Simulation summary

| Compound | Symmetry | System | Method | Remark | Result | experiment |
|---|---|---|---|---|---|---|
| Au3Zn | P63/mmc | - | PBEsol | - | volume 16.2 Å^3/atom | Au3Zn (Cmce): volume = 16.26 Å³/atom (diffraction) |
| MnSn4 | Im-3m | - | HSE06 | - | net spin moment 0.80 μB per atom | - |
| HfTi2SiC4 | P3m1 | +1.6% biaxial (0001) strain at constant perpendicular cell length | TM | - | strain energy per atom 7.738 meV per atom; average in-plane stress (tensile positive) 6.072 GPa | - |
| W2VSi6 | Fmmm | - | HISS | - | density of states N(E) averaged over approximately EF ± 0.2 eV 0.243 states/eV per atom | - |
| PdAgO2 | Pmmm | biaxial ε∥ = +1%, (001) plane | HSE06 | - | density of states N(E) averaged over approximately EF ± 0.2 eV 0.205 states/eV per atom; average Fermi velocity 5.043 10⁵ m/s; strain energy per atom 1.567 meV per atom; average in-plane stress (tensile positive) 1.853 GPa | - |
| LaTiPt2Zn | I-4m2 | +0.75% biaxial strain in the (100) plane | SevenNet-l3i5 (machine-learned potential) | - | lowest optical phonon frequency at Γ (imaginary shown as negative) 50.87 1/cm | - |
| Fe2Pt3Co | C2/m | - | PBEsol | without LO-TO splitting | highest phonon wavenumber at q = 0 (without LO–TO splitting) 245 1/cm | - |
| Cd5HgS4Se2 | P-3m1 | - | HSE06 | - | formation energy per atom -0.52 eV/atom | - |
| WNbGeSi3 | P4/mmm | - | PET-OMAD-S (machine-learned potential) | - | formation energy per atom -0.43 eV/atom | - |
| BaPtInSn2 | Imm2 | - | PBEsol | without LO-TO splitting | highest phonon wavenumber at q = 0 (without LO–TO splitting) 179 1/cm | - |
| CaZnSi2N4 | I-4 | - | HSE12s | - | calculated band gap 4.31 eV | - |
| Be3ZnSeTe3 | R3m | - | r²SCAN | - | εs 9.0 | - |
| ZrAgIn2 | P4/mmm | - | PBEsol | - | density of states N(E) averaged over approximately EF ± 0.2 eV 0.376 states/eV per atom; average Fermi velocity 5.856 10⁵ m/s; shear modulus (VRH average) 50.74 GPa; Hill-averaged Young's modulus 130.4 GPa; C11 152.5 GPa; C12 73.80 GPa | - |
| HgGaSe | P-6m2 | - | HSE06 | - | calculated smallest direct gap 0.931 eV | - |
| In2Al2AsSb3 | P-4m2 | - | PBEsol | without LO-TO splitting | highest phonon wavenumber at q = 0 (without LO–TO splitting) 321 1/cm | - |
| ZnSeF | C2 | - | PBEsol | - | volume 20.8 Å^3/atom | - |